Calculated properties

compound & symmetry & case & experiment & theory & remark & average volume per atom [A^3/atom] \\
\hline
sodium tantalate (NaTaO$_{3}$) & R3c & - & NaTaO3 (Pnma): volume = 12.54 Å³/atom (diffraction) & DFT (PBEsol) & - & 12 \\
RbAuSe & Cmcm & - & volume = 31.76 Å³/atom (diffraction) & DFT (PBEsol) & doubtful: it relaxed to a cell whose proportions differ from the given one's by over 8% & 31 \\
NbVW$_{2}$ & P2/m & P2/m site ordering, fraction of unlike pairs = 50% & - & DFT (PBEsol) & - & 16 \\
tetragonal barium tetrafluorostannate & P4/nmm & +1% uniaxial strain along [110] & - & PBE+D3(BJ) & - & 18 \\
Sc2BN3 & P63mc & - & - & SevenNet-l3i5 (machine-learned potential) & - & 12 \\
barium indate (Ba$_{2}$In$_{2}$O$_{5}$) & Ima2 & - & volume = 16.97 Å³/atom (diffraction) & SevenNet-l3i5 (machine-learned potential) & - & 18 \\
Na$_{2}$Mg$_{3}$Te$_{4}$ & P$\bar{4}$3m & - & - & r2SCAN+rVV10 & - & 33 \\
Fe$_{3}$CoB$_{4}$ & Imm2 & - & - & DFT (PBE) & - & 8 \\